With PBEsol, we obtain for Cd2AsI [I-42d] (pressurized to 2 GPa) a volume of 31.2 Å³ per atom.

With HSE06+D3, we obtain for LaHBrI [R3m] a volume of 28.2 Å³ per atom.

Calculations on BaPt4Cd [F-43m] (-2% isotropic strain within the (001) plane) with r2SCAN+SOC yield a volume of 19.2 Å³ per atom.

Calculations on Cu2HgSnSe2Te2 [Fmm2] (ε_[010] = +0.5%, uniaxial) with SevenNet-0 (machine-learned potential) yield a volume of 28.5 Å³ per atom.

Calculations on BiGaSeO6 [P312] with optB86b-vdW yield a volume of 12.2 Å³ per atom.

With HSE06, we obtain for ScNbCo4 [F-43m] (+1% isotropic strain within the (110) plane) a volume of 12.6 Å³ per atom.

Calculations on Li2HgSiS2Se2 [Fmm2] with HSE06 yield a volume of 22.3 Å³ per atom.

Calculations on MgHfZrPd [P4mm] with mBEEF yield a volume of 19.6 Å³ per atom.

Calculations on K2LiI2Br [Immm] with PBEsol yield a volume of 35.2 Å³ per atom.

With PET-OMat-S (machine-learned potential), we obtain for CoCuSn4 [P4/mmm] a volume of 21.2 Å³ per atom.

Calculations on La5ScIn2N2 [I4/mmm] with PET-OMat-S (machine-learned potential) yield a volume of 25.6 Å³ per atom.

Calculations on Rb2SeBr4 [I4/mmm] (+2% isotropic strain within the (110) plane) with SG4 yield a volume of 39.7 Å³ per atom.

With PBEsol, we obtain for D019 Fe3Sn (-1.2% isotropic strain within the (0001) plane) a volume of 13.0 Å³ per atom. In the lab, unstrained Fe3Sn (P63/mmc) shows a volume of 13.98 Å³/atom (diffraction).

Calculations on MgCd3S4 [P-43m] with r2SCAN yield a volume of 24.7 Å³ per atom.

With r2SCAN, we obtain for TiCoSb (titanium cobalt antimonide) [P4/nmm] a volume of 16.2 Å³ per atom.

Calculations on KNa2H3 [Immm] with MACE-MPA-0 (machine-learned potential) yield a volume of 17.0 Å³ per atom.